* Hg6SeS2Te3 (space group P31m, No. 157): PET-OMat-S (machine-learned potential) min. optical phonon freq. at Γ (imag. as negative) 17.88 cm^-1
* MoWTa2P4 (space group P3m1, No. 156): PBEsol electronic DOS in a window of about ±0.2 eV centered on the Fermi energy 0.420 states/eV per atom
* Nb2CaSrO6 (space group P4/mmm, No. 123): PBEsol K_0 191 GPa
* germanium carbide (GeC) (space group P3m1, No. 156): r2SCAN unit cell dimension a 3.226 Å, c 13.21 Å, crystal density 5.902 g/cm³, mean NN distance 1.976 Å, shortest interatomic distance involving Ge 1.976 Å
* PbGeSe3 (space group P3m1, No. 156), +3% biaxial strain parallel to (0001), zero out-of-plane strain: r²SCAN+rVV10 (remark: doubtful: it relaxed to a cell whose proportions differ from the given one's by over 8%) electronic DOS in a window of about ±0.2 eV centered on the Fermi energy 0.339 states/eV per atom, energy relative to the unstrained structure 14.56 meV/atom, avg. in-plane stress (+ = tension) 2.857 GPa
* lithium oxide (Li2O) (space group Fm-3m, No. 225), -2% biaxial strain parallel to (111): PBE+D3(BJ) average volume per atom 7.5 Å³ per atom; vs experiment: unstrained Li2O (Fm-3m): volume = 8.19 Å³/atom (diffraction)
* VSSe (space group P-3m1, No. 164): PBE+D3(BJ) formation energy from the elements -0.84 eV per atom
* Al2BiLa3O9 (space group P4/mmm, No. 123): PBEsol (remark: doubtful) electronic DOS in a window of about ±0.4 eV centered on the Fermi energy 0.253 states/eV per atom